Calculated properties

r2SCANh gives BiIn2GaO6 in R3, No. 146 a theoretical electronic band gap of 2.71 eV.

rigid-ion Morse (force field) predicts that TiSiO4 in Cmmm has a lowest ω_opt(Γ) (< 0 if imaginary) of 38.60 cm^-1.

MACE-MPA-0 (machine-learned potential) gives potassium tantalum oxide (KTaO3) in Pm-3m, No. 221 (biaxial ε∥ = +2.4%, (111) plane) a strain-induced change in total energy of 14.94 meV/atom and a mean in-plane stress (negative in compression) of 7.499 GPa.

DFT (r2SCAN) gives Ti6NbN7 in R-3m, No. 166 (remark: doubtful: it includes the strain energy of another functional's geometry) a ΔHf of -1.83 eV atom⁻¹.

DFT (PBEsol) predicts that Sr2ZrHfO6 in P4mm, No. 99 has a theoretical minimum direct band gap of 3.720 eV.

DFT (PBE) predicts that La2Sb in I4/mmm, No. 139 (biaxial ε∥ = +1%, (001) plane) has a theoretical electronic band gap of 0.00 eV. In the lab, unstrained La2Sb (I4/mmm) shows a band gap of 0 eV (a metal, no gap).

DFT (PBEsol) predicts that ScGaO3 in C2/m has an average Sc-site bond length (7 nearest neighbors) of 2.260 Å.

HSE06@PBE gives LuNbO4 in P2/c a theoretical electronic band gap of 5.42 eV.

DFT (PBEsol) predicts that V3Mo2N5 in R-3m, No. 166 has an electronic DOS in a window of about ±0.2 eV centered on the Fermi energy of 0.723 states/eV per atom.

PBE0@PBE predicts that 4H-zinc(II) selenide has a theoretical minimum direct band gap of 3.117 eV. Measurements on ZnSe (F-43m) find a band gap of 2.71 eV (direct).

r2SCAN+rVV10 gives tetragonal barium peroxide in I4/mmm, No. 139 an atomic volume of 16.3 Å³ per atom. In experiments on it, the volume is 16.33 Å³/atom (diffraction).

MACE-MPA-0+D3(BJ) (machine-learned potential) gives alpha-silicon nitride (uniaxially strained by +0.5% along [1-100]) an atomic volume of 10.5 Å³ per atom. Experimentally, unstrained Si3N4 (P31c) has a volume of 10.49 Å³/atom (diffraction).

DFT (PBE) predicts that CsCl-type MgGd has a magnetization M of 3.78 μB/atom. In the lab, MgGd (Pm-3m) shows a net moment of 2.5 μB/atom (roughly, the net moment of a canted state, at a low temperature, by magnetisation measurements).

PET-OMAD-S (machine-learned potential) gives HfSiC2 in P63mc (+0.5% biaxial strain in the (0001) plane) an atomic volume of 13.1 Å³ per atom.

DFT (PBEsol) gives cesium peroxide (CsO) in Immm, No. 71 (uniaxially strained by +1% along [001]) a me* of 0.56 m₀.

DFT (r2SCAN) predicts that VTiCN in R3m, No. 160 (uniaxially strained by -1.2% along [0001]) has a lattice constant a of 2.975 Å, a cell length c of 14.44 Å, a theoretical density of 5.617 g/cm3, a mean NN distance of 2.082 Å, a minimum distance from V to its nearest neighbors of 2.057 Å and a distance from vanadium to the furthest atom in its first coordination sphere of 2.107 Å.

LAK gives In3ScAl2N6 in P31m, No. 157 (in the Ga3ScAl2N6 lattice) a theoretical minimum direct band gap of 2.600 eV.

PW91 gives cadmium telluride (CdTe) (uniaxially strained by +0.8% along [001]) (remark: without LO-TO splitting) a highest Γ-point phonon frequency of 145 cm^-1. Experiment gives unstrained CdTe (F-43m) a highest zone-centre phonon of 141 cm⁻¹ (Raman scattering).

DFT (PBE) predicts that LaAgCu in P-6m2 has a ΔHf of -0.24 eV atom⁻¹.

DFT (r2SCAN) predicts that SnSe2O6 in Pa-3, No. 205 (uniaxially strained by -1.5% along [001]) has a strain-induced change in total energy of 0.438 meV/atom and a longitudinal stress in uniaxial tension (+) or compression (−) of -0.521 GPa.

DFT (PBEsol) gives rock-salt BaS in Fm-3m (+1% biaxial strain in the (001) plane) a theoretical minimum direct band gap of 2.102 eV. In the lab, unstrained BaS (NaCl type, Fm-3m) shows a smallest direct gap of 3.94 eV (single crystal, 2 K, direct gap at X point).

PET-MAD-S 1.6 (machine-learned potential) gives LaNbSe4 in I41/a, No. 88 (biaxial ε∥ = -3%, (001) plane) a strain-induced change in total energy of 12.34 meV/atom and a mean in-plane stress (negative in compression) of -2.320 GPa.

DFT (r2SCAN) predicts that Sn2CdZnO4 in Cm, No. 8 has an atomic volume of 17.5 Å³ per atom.

DFT (PBEsol) predicts that Ca2Cu3O4Cl2 in I4/mmm, No. 139 has a theoretical electronic band gap of 0.00 eV.